Computed values

compound & symmetry & system & theory & remark & result & experiment \\
\hline
Hf4RhIn & P4/mmm & - & SG4 & - & density of states within about 0.2 eV of the Fermi level 0.686 states/eV per atom & - \\
Au2Cu & C2/m & - & HISS & - & density of states within about 0.4 eV of the Fermi level 0.229 states/eV per atom & - \\
ZrSnO$_4$ & No. 14 & - & DFT-PBEsol & - & shear modulus (Hill average) 88.31 GPa; Young's modulus (Hill average) 231.0 GPa; Poisson's ratio (Hill average) 0.308; longitudinal speed of sound in a polycrystal 7.243 km/s; transverse speed of sound in a polycrystal 3.818 km/s & - \\
Ga$_6$Se$_5$S & No. 156 & +2.4% axial strain in the [1$\bar{1}$00] direction & HSE06+D3(BJ) & without LO-TO splitting & top optical phonon 334 cm⁻¹ & - \\
Ge3SiO8 & Pmmm & - & DFT-PBEsol & - & bulk modulus 246 GPa & - \\
In4GaAsSb4 & Imm2 & - & DFT (r2SCAN) & - & longest distance from In to its first shell of neighbours 2.820 Å & - \\
Zn$_2$HgSe$_3$ & No. 24 & - & DFT-PBEsol & - & volume 21.8 Å³ per atom & - \\
ordered Sc$_{0.5}$Al$_{0.5}$N & No. 156 & at 2.5 GPa & PBE0 & - & computed smallest direct gap 5.218 eV & - \\
TiSi3O8 & P2/m & - & DFT (r2SCAN) & - & shear modulus (Hill average) 190.8 GPa; Young's modulus (Hill average) 469.1 GPa; Poisson's ratio (Hill average) 0.229; longitudinal speed of sound in a polycrystal 11.28 km/s; transverse speed of sound in a polycrystal 6.689 km/s & - \\
ordered Sc$_2$Te$_{2.5}$Se$_{0.5}$ & No. 5 & - & hybrid DFT (HSE06) & - & volume 29.3 Å³ per atom & - \\
ordered Ga$_{0.5}$Al$_{1.5}$PBi & No. 160 & - & DFT (r2SCAN) & - & volume 25.9 Å³ per atom & - \\
LaPd$_2$Ga$_3$ & No. 191 & - & DFT (r2SCAN) & - & resistivity from phonons at 300 K (in the basal plane) 18.57 μΩ cm; resistivity from phonons at 300 K (along c) 19.06 μΩ cm; electron-phonon coupling constant λ 0.522; electrons' mean free path at 300 K 7.653 nm & - \\
KTlTeSe4 & Cm & - & PET-OMat-S (machine-learned potential) & - & shear modulus (Hill average) 8.10 GPa; Young's modulus (Hill average) 20.96 GPa; Poisson's ratio (Hill average) 0.293; longitudinal speed of sound in a polycrystal 2.305 km/s; transverse speed of sound in a polycrystal 1.246 km/s; elastic Debye temperature 131.5 K & - \\
TaVSi$_2$As$_2$ & No. 99 & - & HISS & - & volume 14.8 Å³ per atom & - \\
NiAgCu$_3$ & No. 44 & biaxially strained by +3% in the (001) plane & EAM (force field) & without LO-TO splitting & top optical phonon 240 cm⁻¹ & - \\
ordered Mg$_{0.75}$Zn$_{0.25}$SiAs$_2$ & No. 1 & - & DFT (LDA) & doubtful: it includes the strain energy of another functional's geometry & energy of formation -0.25 eV per atom & - \\
MnCuAl & No. 129 & - & MACE-MPA-0 (machine-learned potential) & - & elastic constant C44 123.9 GPa; Poisson's ratio (Hill average) 0.303; longitudinal speed of sound in a polycrystal 6.074 km/s; transverse speed of sound in a polycrystal 3.228 km/s; elastic Debye temperature 468.2 K & - \\
ordered Al$_{0.75}$Ga$_{0.25}$P$_{0.5}$As$_{0.5}$ & No. 38 & +1.6% axial strain in the [100] direction & DFT (r2SCAN) & - & longest distance from P to its first shell of neighbours 2.405 Å; mean transverse strain -0.383 % & - \\
ordered CdS$_{0.4}$Se$_{0.2}$Te$_{0.4}$ & No. 119 & - & DFT (r2SCAN) & - & computed smallest direct gap 0.903 eV & - \\
tin(II) telluride (SnTe) & No. 160 & - & WC & - & volume 31.2 Å³ per atom & SnTe (Fm-3m): volume 31.45 Å³/atom (diffraction) \\
ordered Mg$_{1.5}$Zn$_{0.5}$PtSi & No. 156 & - & DFT (LDA) & - & energy of formation -0.63 eV per atom & - \\
In2Ga2N3As & Pmm2 & on the lattice of In2Al2N3As & DFT (LDA) & - & computed band gap 0.00 eV & - \\
InAl2PAs2 & Imm2 & at 0.5 GPa & DSH & - & computed band gap 2.28 eV & - \\
W$_3$VSi$_2$C$_6$ & No. 156 & at 5 GPa & DFT (r2SCAN) & - & density of states within about 0.4 eV of the Fermi level 0.462 states/eV per atom & - \\